formula, symmetry, system, method, result, expt.
ZnMn2O3, I-4m2, -, r2SCAN, density 4.96 g/cm³; cohesive energy 4.55 eV/atom, -
CsCl-type YMg, -, (210) surface plane, r2SCAN, work function 3.28 eV, -
tetragonal AgPN₂, I4̄m2, -, r²SCAN+rVV10, volume 11.6 Å³ per atom, -
O'3-sodium manganese dioxide, -, element: Na, r²SCAN+U, "mean binding energy of the Na 2.84 eV per atom; mean voltage for removing all the Na 2.84 V; swelling with the Na, against the emptied crystal 30.6 %; energy above rivals with all the Na removed 52 meV per atom; mean voltage of taking out all its Na 2.84 V", -
half-Heusler ScAuSn, F4̄3m, -, PBE, density 8.67 g/cm³; energy above competing phases -121 meV/atom; cohesive energy 4.22 eV/atom, -
tetragonal Cs₃FeCl₅, I4/mcm, -, r²SCAN+U+rVV10, volume 33.5 Å³ per atom, -
hexagonal NaNbO₂, P6₃/mmc, -, r²SCANh, computed band gap 2.29 eV, -
Li4BeN2, R-3m, compare: mixture, BEEF-vdW, formation energy in BEEF-vdW -0.601 eV per atom; spread of the formation energy over BEEF-vdW's ensemble 0.237 eV per atom; spread of the energy above the mixture of its competing phases 13 meV per atom; share of the ensemble in which it lies below the mixture of its competing phases 88 %, -
tetragonal Li₄Pt₂PbSi, I4̄2d, NSP calculation, r2SCAN, volume 14.7 Å³ per atom, -
monoclinic Ca₂FeSbO₆, P2₁/c, -, r2SCAN, largest atomic moment 3.92 μB; magnetisation 0.00 T; lead of parallel spins over the best other order -36 meV per magnetic atom, -
rhombohedral Na₂Ba₂Te₃, R3̄m, -, PBE, energy of formation -1.44 eV per atom, -
monoclinic Mn₂(CO₃)F₂, C2, -, r2SCAN, largest altermagnetic splitting 0.18 eV; mean altermagnetic splitting 0.035 eV; lead of the best altermagnetic order over the best other 4.7 meV per magnetic atom, -
orthorhombic Mo₁₃Fe₃Pt₁₆, Cmmm, -, r2SCAN, volume 15.0 Å³ per atom, -
GdMg7, R-3m, -, PBE, net moment 0.00 μB per atom, -
rhombohedral B₃P, R3̄m, -, r2SCAN, electronic permittivity by r2SCAN 6.30, -
orthorhombic ScCrO₃ (scandium chromite), Pnma, -, r²SCAN+rVV10, largest atomic moment 2.31 μB; magnetisation 0.00 T; lead of parallel spins over the best other order -23.3 meV per magnetic atom, "ordered moment 2.7 μB (for Cr, 1.5 K, neutron powder diffraction)"
monoclinic CuFeGe₂O₆, C2/c, -, r2SCAN, energy of formation -1.49 eV per atom, -
Na5InS4, P21212, -, r2SCAN, energy of formation -1.20 eV per atom, -
hexagonal MgSe (magnesium selenide), P6₃/mmc, -, r²SCAN+rVV10, volume 24.3 Å³ per atom, -
SrAlBO4, P63, -, HSE06, net moment 0.00 μB per atom, -
orthorhombic Na₂ZnSe₂, Ibam, -, HSE06, computed band gap 2.82 eV, "band gap 2.9 eV (powder, diffuse reflectance)"
trigonal Pb₂Sb₂Te₅, P3̄m1, -, r²SCAN+rVV10, net moment 0.00 μB per atom, -
CaOsO3, Pnma, -, r2SCAN, density 8.05 g/cm³; energy above competing phases 83 meV/atom; cohesive energy 5.71 eV/atom; states at Fermi level 0.30 per eV per atom, -
rhombohedral TlRuO₃, R3̄, "double counting: following, kelvin: 600", "PBEsol+DMFT at 600 K, paramagnetic", "paramagnet's gap by DMFT 0.0 eV; mass enhancement by DMFT 2.1; electronic heat capacity coefficient γ by DMFT, per formula unit 6.8 mJ/(mol K²); paramagnet's largest lasting local moment along one axis by DMFT 1.0 μB; largest instantaneous local moment along one axis by DMFT 1.89 μB", -